crystal	space group	case	method	result	expt.
orthorhombic LiFeSiO₄	Pnma	-	PBE+U	formation energy -2.5 eV atom⁻¹	-
GaP	R-3m	-	DFT-LDA	mean atomic volume 20 A^3/atom	GaP (F-43m): volume = 20.24 Å³/atom (diffraction)
hexagonal CuZnS₂	P6̄m2	-	r²SCAN+D3(BJ)	density of electronic states g(E) within roughly 0.4 eV on either side of the Fermi level 0.303 states/eV per atom; spin polarization near EF 12.93 %; largest on-site spin moment 0.353 μB	-
tetragonal ZrGeO₄	P4̄2₁m	-	PBE+U	harmonic mean of the directional hole effective masses 1.960 m0	-
monoclinic Ni₃Sb₂PCl	C2	uniaxially strained by -1% along [001]	GGA-PBEsol	density of electronic states g(E) within roughly 0.4 eV on either side of the Fermi level 0.523 states/eV per atom; ΔE vs. the undeformed cell 0.366 meV/atom; stress along the uniaxial loading direction (positive for tension) -0.701 GPa	-
cubic Au₃In	Pm3̄m	-	r²SCAN	minimum optical phonon frequency ω_min at the Γ point (imaginary modes negative) 44.64 cm^-1	-
rhombohedral InPO₃	R3m	uniaxially strained by -1.5% along [112̄0]	rev-vdW-DF2	lattice constant c 6.824 Å; mass per unit volume 5.440 g/cm3; avg. NN distance rNN 1.682 Å; shortest bond length from P to its first coordination sphere 1.543 Å; longest P–neighbour distance in the first coordination sphere 1.544 Å; mean strain normal to the load axis 0.381 %	-
trigonal GaAl₂N₃	P3m1	under biaxial strain of +2% in the (112̄0) plane	PET-OMat-S (machine-learned potential)	mean atomic volume 11 A^3/atom	-
trigonal Ge₂Si₉C	P3m1	under biaxial strain of +0.8% in the (0001) plane	LAK	density of electronic states g(E) within roughly 0.4 eV on either side of the Fermi level 0.041 states/eV per atom	-
wurtzite InAs	-	under biaxial strain of -2% in the (0001) plane	GFN1-xTB (tight binding)	ΔE vs. the undeformed cell 6.044 meV/atom; average of the two in-plane principal stresses (tension taken as positive) -1.732 GPa	-
Co3NiAl4	R3	-	PW91	density of electronic states g(E) within roughly 0.2 eV on either side of the Fermi level 0.737 states/eV per atom	-
monoclinic ZrMoS₄	Cm	-	r²SCAN+D3(BJ)	density of electronic states g(E) within roughly 0.2 eV on either side of the Fermi level 0.536 states/eV per atom	-
SnPt₂Se₆	-	nanosheet, +2% equibiaxial in-plane strain	GGA-PBE	CBM depth below vacuum 4.4 eV	-
calcite-type AlBO₃	R3̄c	-	BLYP	calculated bandgap 6.0 eV	-
tetragonal ScYN₂	P4/mmm	-	HSE	calculated minimum direct band gap 0.949 eV	-
LuSF	R-3m	-	GGA-PBEsol	lattice constant a 3.890 Å; lattice constant c 24.70 Å; mass per unit volume 6.957 g/cm3; avg. NN distance rNN 2.470 Å	a = 3.975, c = 24.629 Å (diffraction); LuSF (hexagonal β, P63/mmc): density = 6.73 g/cm³ (X-ray density)
CrOCl	-	nanosheet	GGA-PBEsol	me* 0.95 m0	-
rhombohedral Ga₄SbP₄As	R3m	-	DFT-LDA	formation energy -0.1 eV atom⁻¹	-
Y3C2I	P-3m1	-	PW91	calculated minimum direct band gap 0.353 eV	-
orthorhombic AgCuO	Cmme	uniaxially strained by +1.2% along [001]	rSCAN	calculated bandgap 0.5 eV	-
tetragonal PbTi₂SnO₆	P4/mmm	-	GGA-PBEsol	mean atomic volume 12 A^3/atom	-
rhombohedral AgAlO₂	R3m	3 GPa	HSE06@PBE	calculated minimum direct band gap 3.119 eV	-
orthorhombic CuGaCl₄	Cmmm	2 GPa	MS2	calculated minimum direct band gap 0.451 eV	-
AlAsO4	P3121	+3% biaxial strain in the (0001) plane	HSE03	calculated bandgap 5.3 eV	-